Computed values

Compound & Space group & System & Method & Remark & Result & measured \\
\hline
Ge5C3 & P-43m & - & GFN1-xTB (tight binding) & - & shear modulus (Hill average) 69.00 GPa; Young's modulus (Hill average) 173.8 GPa; highest zone-centre vibration of the computed cell 513.4 cm⁻¹; energy of mixing from C and Ge in the Fd-3m structure 1015 meV/atom; Poisson's ratio (Hill average) 0.260; Vickers hardness (empirical estimate) 10.42 GPa & - \\
SnOS & P213, #198 & neutral Cu_i defect, 24-atom cell, from the pure elements & PBEsol & - & defect formation energy 1.18 eV & - \\
YTiZr2 & P3m1, #156 & - & PBE & - & lattice constant a 3.257 Å; lattice constant c 30.98 Å & - \\
ordered Sn0.25Si0.75 & Pmma, #51 & (100) face, 4.0 Å film, hydrogen-capped & LDA & - & surface energy relative to the bulk and H2 molecules 0.009 J/m² & - \\
BaSi2 & Fddd, #70 & - & PET-OMat-S (machine-learned potential) & - & volume 25.8 Å³ per atom & BaSi2 (P-3m1): volume = 25.20 Å³/atom (diffraction) \\
ordered ZnTe0.5S0.5 & P-4m2, #115 & - & r2SCAN & - & volume 23.7 Å³ per atom & - \\
LuCoMnSi2 & I-4m2, #119 & (100) face, 5.8 Å film & PBE & - & net moment 0.59 μB per atom & - \\
PtPdSi2 & Pmn21, #31 & (100) face, 7.1 Å film & PBE & - & work function 4.85 eV & - \\
FePtNi2 & Pmmm, #47 & - & PBE & - & Poisson's ratio (Hill average) 0.332; longitudinal speed of sound in a polycrystal 4.964 km/s; transverse speed of sound in a polycrystal 2.488 km/s; elastic Debye temperature 358.1 K & - \\
rhombohedral MoS2 & - & free-standing 2D crystal, 1 layer & r2SCAN+D3(BJ) & - & electron affinity 4.33 eV & MoS2 (P63/mmc): electron affinity = 4 eV \\
Ti2CoPtSi2 & P21/m, #11 & - & PBEsol & - & shortest distance between two atoms 2.241 Å & - \\
Hf2Ta2NbC5 & R-3m, #166 & - & r2SCAN & - & density of states within about 0.4 eV of the Fermi level 0.255 states/eV per atom & - \\
cubic BP & - & - & GFN1-xTB (tight binding) & - & volume 12.0 Å³ per atom & volume = 11.77 Å³/atom (diffraction) \\
Mg2CdO3 & C2/m, #12 & P_O defect (next to 2 Cd and 4 Mg), 16.7% P & r2SCAN+D4 & - & theoretical gap between filled and empty levels 0.000 eV & - \\
Cd2Al3InO8 & R-3m & - & MACE-MPA-0 (machine-learned potential) & - & shear modulus (Hill average) 64.76 GPa; Young's modulus (Hill average) 170.1 GPa; highest zone-centre vibration of the computed cell 673.5 cm⁻¹; energy of mixing from CdIn2O4 and CdAl2O4 in the Fd-3m structure 21.22 meV/atom; Poisson's ratio (Hill average) 0.313; longitudinal speed of sound in a polycrystal 6.524 km/s & - \\
TaVRu2 & P4/mmm, #123 & (110) face, 8.3 Å film & PBEsol & - & mean distance to the nearest neighbour 2.554 Å; distance between the film's outermost nuclei 6.341 Å; shortest distance between two atoms 2.454 Å & - \\
LaAlTe3 & I-4m2, #119 & Sr_La defect, 1 in 5 & PBEsol & - & lattice constant a 4.386 Å; lattice constant c 18.91 Å; mean distance from the doped site to its 6 nearest neighbours 3.194 Å; change in volume per atom 0.661 % & - \\
W3Mo4 & C2/m, #12 & - & PET-MAD-S 1.6 (machine-learned potential) & - & lowest optical phonon at the zone centre (negative if imaginary) 133.6 cm⁻¹ & - \\
Li2IrGa & F-43m, #216 & (110) face, 6.3 Å film & PBEsol & - & density of states within about 0.2 eV of the Fermi level 0.238 states/eV per atom & - \\
L12 FeNi3 & - & neutral Va_Ni defect, 32-atom cell & PBEsol & - & density of states within about 0.4 eV of the Fermi level 0.862 states/eV per atom; spin polarisation near the Fermi level -55.49 %; net spin moment of the cell 37.15 μB; largest spin moment on one atom 2.877 μB & - \\
WMo2Si6 & C222, #21 & - & PET-OMat-S (machine-learned potential) & - & lowest optical phonon at the zone centre (negative if imaginary) 156.6 cm⁻¹ & - \\
1:2 ordered perovskite Ba3MgNb2O9 & - & neutral Va_O defect (next to 1 Mg and 1 Nb), 30-atom cell, from the pure elements & LDA & doubtful: it includes the strain energy of another functional's geometry & defect formation energy 6.82 eV & - \\
HfSeTe & P3m1, #156 & - & vdW-DF-C09 & doubtful: it includes the strain energy of another functional's geometry & energy of formation -1.10 eV per atom & - \\
ordered InGa0.5Al0.5O3 & R3, #146 & neutral Al_In defect (site 1 of 2), 40-atom cell & PBE0@PBE & - & theoretical widest gap near the Fermi level 4.498 eV; theoretical gap between filled and empty levels 4.498 eV & - \\
ZrC & - & (110)-oriented film, about 8 Å thick & PBE+rVV10L & - & density of states within about 0.2 eV of the Fermi level 0.467 states/eV per atom & - \\
Ca2Pd3Ge & R-3m, #166 & - & LAK & - & density of states within about 0.4 eV of the Fermi level 0.309 states/eV per atom & - \\
O'3-NaNiO2 & C2/m, #12 & (100) face, 7.5 Å film & HSE03 & - & net moment 0.25 μB per atom & - \\
Al4GeO8 & C2/m, #12 & - & PBE & - & volume 10.3 Å³ per atom & - \\
Bi6SeS2Te6 & - & free-standing 2D crystal & PBEsol & doubtful: the cell and its end members may not have kept one structure & energy of mixing from Bi2SeTe2 and Bi2STe2 as such sheets 2.361 meV/atom & - \\
ScAu2 & I4/mmm & (001) surface, 17.6 Å film & PET-OMAD-S (machine-learned potential) & - & surface energy 1.56 J/m² & - \\
ordered Al0.5In1.5BPAs2 & C2, #5 & - & PBE+D3(BJ) & doubtful: it includes the strain energy of another functional's geometry & energy of mixing from In2BPAs2 and Al2BPAs2 in the I-4m2 structure 3.697 meV/atom & - \\
In2AlAs3 & I-4m2, #119 & (100) face, 6.3 Å film & optB88-vdW & - & ionization potential 5.07 eV & - \\